First-principles data

Ta₅Te₂ [I4/mmm, tetragonal] by r²SCAN+rVV10 => ρ_calc 12.99 g/cm³, E_hull (compound itself excluded from the hull) -4 meV atom⁻¹, crystal binding energy relative to isolated atoms 6.82 eV per atom, total DOS at the Fermi energy 0.54 per eV per atom
CaGdO₂ [R3̄m, rhombohedral] by BEEF-vdW => max. atomic moment 6.77 μB, magnetization 0.00 T, absolute spin polarisation at the Fermi level 0.00 %, energy gain of the FM state over the most stable alternative spin configuration -22 meV per magnetic atom
Ca₂Au₆Ge₃ [P6̄2m, hexagonal] by r2SCAN => ρ_calc 10.79 g/cm³, E_hull (compound itself excluded from the hull) 26 meV atom⁻¹, crystal binding energy relative to isolated atoms 3.75 eV per atom, total DOS at the Fermi energy 0.40 per eV per atom
AuO [C2/m, monoclinic], Naᵢ by a hydrogen-like model (on r²SCAN+rVV10's band mass) (remark: a hydrogen-like estimate) => donor transition level below the conduction band minimum 0.12 eV, ionisation energy of the defect's deepest level with respect to the closer band edge 0.12 eV
CuMnHfS4 [Imma] by r2SCAN => E_form -1.2 eV per atom
Pt₂Ga (610) [Pmma, orthorhombic] by the study of adsorption in HSE06+D4 (starting from r²SCAN's structures) => E_ads of CO (HSE06+D4) -2.10 eV
olivine-type Na₂ZnCl₄, neutral v_Zn, Zn-rich regime by r²SCAN+rVV10 => defect formation enthalpy ΔH_f 5.2 eV
Ca₈Ti₇GeO₂₄ (101) [I4/m, tetragonal] by r2SCAN => surface energy per unit area 1.3 J m⁻²
BaCdAsH [P4/nmm] by HSE06+D3 => calculated bandgap 1.3 eV
R-Nb₂O₅ by HSE06 => calculated bandgap 3.9 eV [lab value: Nb2O5 (phase not stated): band gap = 3.4 eV (n-type)]
Cs₁₂PdIr₃F₂₈ [Immm, orthorhombic] by r2SCAN (remark: the magnetic order is undecided) => net magnetic moment μ 0.1 Bohr magnetons per atom
Sr₂BeO₃ [Cmce, orthorhombic] by HSE06 => calculated bandgap 5.6 eV
black ZnP₂ by r2SCAN => average volume per atom 20 Å3/atom [lab value: ZnP2 (P41212): volume = 19.99 Å³/atom (diffraction)]
Sn₄GeTe₄Se (101̄4) [R3m, rhombohedral] by r²SCAN+rVV10 => surface energy per unit area 0.4 J m⁻²
KPb₂(CO₃)₂F [P6₃/mmc, hexagonal] by r²SCAN+rVV10 => average volume per atom 14 Å3/atom [lab value: volume = 14.12 Å³/atom (296 K, diffraction)]
SrAu₅In [I4̄m2, tetragonal] by r²SCAN+rVV10 => net magnetic moment μ 0.0 Bohr magnetons per atom
Lu₃Tl (202̄1) [P6₃/mmc, hexagonal] by r2SCAN => surface energy per unit area 1.1 J m⁻²
LiLa₃Ge₃ [C2/m, monoclinic] by r2SCAN => net magnetic moment μ 0.0 Bohr magnetons per atom
RuIn31Sb32 [P-43m] by r²SCAN+rVV10 => average volume per atom 34 Å3/atom
Hf4PdCu [Cmmm], (100) surface by r2SCAN => E_vac − E_F 3.9 eV
BaGa₂O₄ [P6₃22, hexagonal] by HSE06 => calculated bandgap 4.8 eV
Sc₇Ge₂Te₂ [Imm2, orthorhombic] by r2SCAN => shear modulus 42 GPa, E 107 GPa
MgPd₂Sb (331) [Fm3̄m, cubic] by r²SCAN+rVV10 (remark: perhaps lowered by a distortion) => surface energy per unit area 1.1 J m⁻²
La₃IrSi₆O₁₈ [P3, trigonal] by HSE06 => calculated minimum direct energy gap 4.03 eV